Crystal  Symmetry  System  Method  Result  measured
Ga2AlAs3  No. 119  -  r²SCAN  calculated Eg (direct) 1.372 eV  -
alpha-copper(I) gallium oxide  -  +0.75% strain applied along the [11-20] axis  HSE  calculated Eg (direct) 3.770 eV; E_strained − E_unstrained 0.338 meV atom⁻¹; tension-positive uniaxial stress 1.557 GPa  unstrained CuGaO2 (Pna21): band gap = 1.47 eV (powder, diffuse reflectance absorption edge)
C6H4ClNO2  No. 1  at a pressure of 2 GPa  DD-r2SCANH  calculated Eg (direct) 5.699 eV  -
BaSrIn4O8  No. 6  at a pressure of 4 GPa  DD-RSH-CAM  calculated Eg (direct) 5.072 eV  -
Al5CuSe6S2  No. 160  -  HSE  calculated Eg (direct) 1.848 eV  -
BaAg2SnSe3Te  No. 1  (001) plane strained biaxially by -1%  HSE  calculated Eg (direct) 1.152 eV; E_strained − E_unstrained 0.916 meV atom⁻¹; average in-plane stress (σxx + σyy)/2 (tensile > 0) -0.441 GPa  -
Ag2GaBiGeO6  C2  -  DFT-LDA  calculated Eg (direct) 2.194 eV  -
AgNCO  No. 63  -  r2SCAN+rVV10  calculated Eg (direct) 2.491 eV  -
Cs2PdBi2  No. 63  -  WC  calculated Eg (direct) 0.738 eV  -
Pb4Ga4GeS12  No. 114  (001) plane strained biaxially by +3.6%  DFT-LDA  calculated Eg (direct) 2.408 eV  unstrained Pb4Ga4GeS12 (tetragonal, P-421c): band gap = 2.35 eV (approximate)
Zn3TlInSe6  R3  -  MS2  calculated Eg (direct) 0.833 eV  -
Sr2HfS4  No. 55  -  HSE  calculated Eg (direct) 2.430 eV  -
C14H8Se2  No. 14  (100) plane strained biaxially by +1%  r2SCAN+D3(BJ)  calculated Eg (direct) 2.565 eV  -
CaAl2Te4  No. 97  -  HSE  calculated Eg (direct) 2.190 eV; polycrystalline shear modulus in the Voigt-Reuss-Hill approximation 13.88 GPa; Hill-averaged Young's modulus 35.75 GPa; elastic constant C11 33.94 GPa; elastic constant C12 26.41 GPa; elastic constant C13 14.71 GPa  -
PbCdF4  P4/mmm  -  HSE  calculated Eg (direct) 5.230 eV; mh* (harmonic average over directions) 2.230 m_0  -
Nb2Se5  No. 59  -  DFT-LDA  calculated Eg (direct) 0.439 eV  -
Bi12HfO20  I23  +1.2% biaxial strain in the (001) plane  GGA-PBEsol  calculated Eg (direct) 2.579 eV  -
BiSbS3  C2/m  on the lattice of BiSbSe3  rev-vdW-DF2  calculated Eg (direct) 0.615 eV  -
germanium(IV) selenide  No. 92  -  r2SCAN-L  calculated Eg (direct) 1.610 eV  GeSe2 (P21/c): band gap = 2.5 eV (crystalline)
Cd2HfTiO6  No. 146  -1.5% strain applied along the [0001] axis  N12  calculated Eg (direct) 3.348 eV  -
C5RuSe5  No. 15  -  SCAN+rVV10  calculated Eg (direct) 1.411 eV  -
AgCN  R3m  +1% biaxial strain in the (11-20) plane  evGW0@r2SCAN  calculated Eg (direct) 6.663 eV  -
AsOF  Cc  at 2 GPa  DD-RSH-CAM  calculated Eg (direct) 7.361 eV  -
elemental nitrogen  No. 194  (0001) plane strained biaxially by +1%  rev-vdW-DF2  calculated Eg (direct) 7.013 eV  N2 (Pa-3): optical gap = 8.5 eV (film, 6 K, VUV absorption)
SnGeSSe3  No. 11  (100) plane strained biaxially by +4.5%  HSE06+D3  calculated Eg (direct) 1.037 eV; E_strained − E_unstrained 41.57 meV atom⁻¹; average in-plane stress (σxx + σyy)/2 (tensile > 0) 5.673 GPa  -
SrYF5  No. 71  -  HSE  calculated Eg (direct) 8.491 eV  -
dicalcium stannate  No. 55  -  DFT-LDA  calculated Eg (direct) 2.846 eV  band gap = 5.05 eV
PtHgF6  No. 148  -  MS0  calculated Eg (direct) 2.034 eV  -
SrCaSnO4  Cmcm  -  vdW-DF2  calculated Eg (direct) 2.882 eV  -
Cs3K2AgSb2  No. 166  -  evGW0@PBEsol  calculated Eg (direct) 2.159 eV  -
Hf4ZrSe10  -  2D sheet, isotropic in-plane strain of +3%  HISS+SOC  calculated Eg (direct) 2.391 eV  -
Mg3Hg3Se4Te2  No. 156  at a pressure of 3 GPa  HSE  calculated Eg (direct) 0.453 eV  -